DFT results

| Formula | Symmetry | System | Theory | Remark | Result | experiment |
|---|---|---|---|---|---|---|
| MnNi3Ga | Immm | (101) face | DFT (r2SCAN) | - | surface energy 2.24 J/m2 | - |
| SrHfO3 | Pnma | - | hybrid DFT (HSE06) | - | theoretical band gap 5.86 eV | SrHfO3 (Pnma): band gap = 6.1 eV (film, spectroscopic ellipsometry) |
| monoclinic Ga2S3 | Cc | - | G0W0 from HSE06 | - | least direct gap by G0W0 from HSE06 3.60 eV; excess of the least direct gap over the band gap by G0W0 from HSE06 0.00 eV | band gap = 3.05 eV (monoclinic, single crystal, 300 K, thermoreflectance) |
| MgBe2N2 | P-3m1 | - | AFQMC on cohesion (with the RPA's size correction) | - | cohesive energy by AFQMC 4.895 eV per atom; share of the cohesive energy that comes from correlation 33 % | - |
| Ca2Ge | Pnma | - | DFT (r2SCAN) | - | density 3.04 g/cm³; energy above competing phases -74 meV/atom; cohesive energy 3.41 eV/atom | - |
| Ti3NbAl2 | P-3m1 | - | DFT (r2SCAN) | - | density 4.85 g/cm³; energy above competing phases 1 meV/atom; cohesive energy 4.97 eV/atom; states at Fermi level 0.98 per eV per atom | - |
| rhombohedral germanium telluride | - | - | r2SCAN+rVV10 | - | density 6.12 g/cm³; energy above competing phases 24 meV/atom; cohesive energy 3.33 eV/atom | density = 6.2 g/cm³ (approximate), cohesive energy = 589 kJ/mol (heats of formation) |
| TlCuMnS2 | I-4m2 | - | DFT (r2SCAN) | - | magnetic moment 0.00 μB/atom | - |
| angelellite (Fe4O3(AsO4)2) | P-1 | - | r2SCANh | - | largest atomic moment 3.94 μB; magnetisation 0.00 T; lead of parallel spins over the best other order -151 meV per magnetic atom | ordered moment = 3.34 μB (for Fe, neutron powder diffraction) |
| Y3In5O12 | Ia-3d | - | DFT (r2SCAN) | - | shear modulus 57 GPa; Young's modulus 152 GPa | - |
| Ti3Cu2O | P4_132 | - | DFT (r2SCAN) | the magnetic order is undecided | magnetic moment 0.00 μB/atom | - |
| Nb3Cr3C | Fd-3m | (331) face, treated as non-magnetic | DFT (r2SCAN) | - | surface energy 3.09 J/m2 | - |
| Ru2FeSn | Fm-3m | - | PBEsol+DMFT at 600 K with a fixed double counting, paramagnetic | - | paramagnet's gap by DMFT 0.0 eV; largest instantaneous local moment along one axis by DMFT 2.99 μB; paramagnet's largest lasting local moment along one axis by DMFT 2.83 μB | - |
| α-AgGaO2 | R-3m | - | a learned potential, quasi-harmonic to first order, on a structure that the potential relaxed and DFT didn't | - | thermal expansion along c at 300 K by a learned potential 4.2 10⁻⁶/K | - |
| In2TeS4 | I4/m | - | r2SCAN+rVV10 | - | density 4.51 g/cm³; energy above competing phases 48 meV/atom; cohesive energy 3.38 eV/atom | - |
| RbIn5S8 | C2/m | - | hybrid DFT (HSE06) | - | volume 24.2 Å³/atom | - |